Computed values

MgCd3SSe3 [R3m] by GGA-PBEsol → theoretical smallest direct gap 0.832 eV
Sc2Ge2S5 [P-3m1], sheet, 1 layer by DFT-LDA → theoretical smallest direct gap 0.815 eV
trigonal AlGa2PAs2(11-20) slab [P3m1], 4.0 Å thick layer by GGA-PBEsol → theoretical smallest direct gap 1.850 eV
monoclinic Ru2GeSi [P2_1] by DFT-LDA → theoretical smallest direct gap 0.272 eV; vs expt.: RuSi0.5Ge0.5 (alloy, P213): band gap 0.2 eV (electrical transport)
rock-salt AgCl [Fm-3m] by DFT-LDA → theoretical smallest direct gap 2.962 eV; vs expt.: smallest direct gap 5.1 eV (roughly, at an unstated temperature, from the absorption edge)
BaCdSbF [P4/nmm], (100) surface, 4.6 Å film by GGA-PBE → theoretical smallest direct gap 0.677 eV
monoclinic MoWO4 [Cm], 2D sheet, 2-layer stack by PBE+D3(BJ) → theoretical smallest direct gap 1.538 eV
orthorhombic Al2GaSb3 [Imm2] by GGA-PBEsol → theoretical smallest direct gap 0.895 eV
orthorhombic Sn3PbO4 [Amm2], 2D sheet, 2-layer stack by HSEsol → theoretical smallest direct gap 2.390 eV
ZrTiO4 [C2/m], (001) surface, 6.5 Å film by GGA-PBEsol → theoretical smallest direct gap 3.640 eV; vs expt.: bulk ZrTiO4 (alloy, Pbcn): band gap 3.65 eV (diffuse reflectance at room temperature)
Bi2Te3 [R-3m] by r2SCAN+D3(BJ) → theoretical smallest direct gap 0.458 eV; vs expt.: smallest direct gap 0.18 eV
trigonal GaIn2P2Sb(11-20) slab [P3m1], 8.5 Å thick layer by HSE → theoretical smallest direct gap 1.526 eV